First-principles data

double perovskite Cs2NaScCl6 (Fm-3m) by r2SCAN+rVV10 => computed smallest direct band-gap energy Eg,dir 4.40 eV
Y₂CO (R3̄m) by HSE06 hybrid DFT => computed smallest direct band-gap energy Eg,dir 0.62 eV
KPt2Se3 (R-3m) by HSE06 hybrid DFT => computed smallest direct band-gap energy Eg,dir 1.62 eV
Ra₃Ga₂Se₆ (C2/c) by HSE06 hybrid DFT => computed smallest direct band-gap energy Eg,dir 2.78 eV
MoPoO₄(SO₄) (P3m1) by r2SCAN meta-GGA => computed smallest direct band-gap energy Eg,dir 2.85 eV
ZnSe₉ (C2) by HSE06 hybrid DFT => computed smallest direct band-gap energy Eg,dir 1.90 eV
SmBiNb₂O₈ (C2) by HSE06 hybrid DFT (remark: 4f levels left out) => computed smallest direct band-gap energy Eg,dir 4.34 eV
KScP₂O₇ (R3m) by HSE06 hybrid DFT => computed smallest direct band-gap energy Eg,dir 6.53 eV
K3HgZn2Sb3 (Cmcm) by HSE06 hybrid DFT => computed smallest direct band-gap energy Eg,dir 0.86 eV
SbTeI (Pnma) by HSE06 hybrid DFT => computed smallest direct band-gap energy Eg,dir 1.63 eV
BaPbF₆ (R3̄) by r2SCAN+rVV10 => computed smallest direct band-gap energy Eg,dir 4.02 eV
BaSrNF (R3m) by HSE06 hybrid DFT => computed smallest direct band-gap energy Eg,dir 2.55 eV
AgMgF₅ (C2/c) by HSE06 hybrid DFT => computed smallest direct band-gap energy Eg,dir 2.47 eV
K₂LiCoCl₆ (P3̄m1) by HSE06 hybrid DFT => computed smallest direct band-gap energy Eg,dir 3.54 eV
SnBrF (Pnma) by HSE06 hybrid DFT => computed smallest direct band-gap energy Eg,dir 3.42 eV
LiGe₂N₃ (Cmc2₁) by HSE06 hybrid DFT => computed smallest direct band-gap energy Eg,dir 4.38 eV; vs lab value: optical gap = 3.9 eV (at room temperature, by diffuse reflectance, on a powder)
K₂NbO₃(OH) (P1) by HSE06 hybrid DFT => computed smallest direct band-gap energy Eg,dir 4.68 eV
CsNaLi₃Cl₅ (Amm2) by HSE06 hybrid DFT => computed smallest direct band-gap energy Eg,dir 6.41 eV
cation-ordered rock-salt Li₃NbO₄ by HSE06 hybrid DFT => computed smallest direct band-gap energy Eg,dir 5.65 eV, mass per unit volume 4.00 g/cm³
K₂MoO₃Se (C2/m) by HSE06 hybrid DFT => computed smallest direct band-gap energy Eg,dir 3.41 eV
RbB2F7 (Cm) by HSE06 hybrid DFT => computed smallest direct band-gap energy Eg,dir 10.35 eV
BaLa₂PdO₅ (P4/mbm) by HSE06 hybrid DFT => computed smallest direct band-gap energy Eg,dir 4.30 eV
BaSrNH (R-3m) by r2SCAN+rVV10 => computed smallest direct band-gap energy Eg,dir 1.51 eV
LiYSnBr₆ (P312) by HSE06+D3 => computed smallest direct band-gap energy Eg,dir 3.80 eV, mass per unit volume 4.30 g/cm³, energy relative to competing phases 20 meV atom⁻¹
LiSbS₂ (C2/c) by HSE06 hybrid DFT => computed smallest direct band-gap energy Eg,dir 0.79 eV
SnSe (P2₁/m) by HSE06 hybrid DFT => computed smallest direct band-gap energy Eg,dir 0.78 eV; vs lab value: SnSe (orthorhombic layered Pmcn, Pnma): smallest direct gap = 1.05 eV (300 K, polarised white-light reflection/transmission)
Na₂LiVF₆ (C2/m) by r2SCAN+U => computed smallest direct band-gap energy Eg,dir 1.78 eV
LiScMg₂Si₂ (P4̄m2) by HSE06 hybrid DFT => computed smallest direct band-gap energy Eg,dir 1.44 eV
Cs₂HI₃Cl₂ (C2/m) by vdW-DF-cx => computed smallest direct band-gap energy Eg,dir 1.85 eV
Li₂TiS₃ (C2/c) by HSE06 hybrid DFT => computed smallest direct band-gap energy Eg,dir 1.38 eV
CaLu₂Se₄ (R3̄m) by HSE06+D3 => computed smallest direct band-gap energy Eg,dir 3.12 eV, mass per unit volume 6.59 g/cm³, energy relative to competing phases 58 meV atom⁻¹; vs lab value: CaLu2Se4 (rhombohedral): density = 6.1 g/cm³ (X-ray)
PtGeS (Pca2₁) by HSE06 hybrid DFT => computed smallest direct band-gap energy Eg,dir 2.01 eV, mass per unit volume 9.83 g/cm³, energy relative to competing phases -173 meV atom⁻¹